compound	symmetry	case	expt.	method	result
TaNb3PN3	Cm	-	-	OFR2	density of states N(E) averaged over approximately EF ± 0.2 eV 0.055 states/eV per atom
rock-salt ZrC	Fm-3m	-	volume = 12.98 Å³/atom (298 K, diffraction)	HSEsol	mean atomic volume 12.7 Å³ per atom
TiNbCu4Al2	Pmm2	-	-	HSE06	density of states N(E) averaged over approximately EF ± 0.2 eV 0.509 states/eV per atom
SiSO	I212121	-	-	LDA	mean atomic volume 17.6 Å³ per atom
Rb₂SrO₂	No. 164	-	-	PBEsol	bulk modulus B0 10 GPa
W₂GeP	No. 99	-	-	HSE06	density of states N(E) averaged over approximately EF ± 0.2 eV 0.285 states/eV per atom; Fermi-surface average of vF 5.904 10⁵ m/s; GH 173.1 GPa; E_Hill 420.0 GPa; elastic modulus C11 431.4 GPa; elastic modulus C12 169.6 GPa
Be₂GeSiP₄	No. 82	-	-	M06	calculated bandgap energy 2.31 eV
NaSrTlCl₆	No. 149	-	-	MACE-MPA-0 (machine-learned potential)	heat of formation -1.64 eV per atom
V₂Pd	No. 129	-	-	r2SCAN	heat of formation -0.20 eV per atom
AlInO₂	No. 107	[110] axis strained uniaxially by -2%	-	PBEsol	low-frequency dielectric constant 9.8
Ti₂WAl₃	No. 65	-	-	PBEsol	heat of formation -0.30 eV per atom
La3Y3InGa2Ge3	C2	-1.5% biaxial strain in the (001) plane	-	PET-OMat-S (machine-learned potential)	mean atomic volume 25.8 Å³ per atom
Rb₄Au₄Se₂TeS	No. 44	-	-	r2SCAN	mean atomic volume 33.7 Å³ per atom
Ba₂Bi₂O₂S₃	No. 12	-	-	v2-sregTM	calculated bandgap energy 1.80 eV
LaAuSe₂	No. 12	-	-	optB86b-vdW	calculated bandgap energy 0.95 eV
LuSnSbO6	P312	-	-	r2SCAN	frequency of the lowest Γ-point optical mode (negative values denote imaginary frequencies) 123.8 cm^-1; average ε∞ 3.777; orientationally averaged refractive index in the long-wavelength limit 1.944; Δn (ne − no) -0.112
Ag₂CdThTe₄	No. 10	-	-	r2SCAN	mean atomic volume 29.6 Å³ per atom
Y₂NiZn	No. 123	-	-	HSE06	calculated bandgap energy 0.00 eV
LiCuSc₂S₄	No. 121	using the LiCuSc₂Se₄ cell parameters	-	HSE06	frequency of the lowest Γ-point optical mode (negative values denote imaginary frequencies) 59.80 cm^-1
LaGaSe₂	No. 11	-	-	PET-OMAD-S (machine-learned potential)	bulk modulus B0 49 GPa
MgPb5SSe5	P2/m	+4.5% biaxial strain in the (001) plane, other dimensions held	-	PBEsol	calculated bandgap energy 0.42 eV
Sc4AuZn3	P4/mmm	-	-	PET-MAD-S 1.6 (machine-learned potential)	mean atomic volume 18.8 Å³ per atom
PbMnBr2I2	C2/m	on the lattice of PbCdBr2I2	-	DD-PBE0	largest atomic spin magnetic moment 4.641 μB
Al₂BP₃	No. 156	-	-	MS-B86bl	mean atomic volume 17.8 Å³ per atom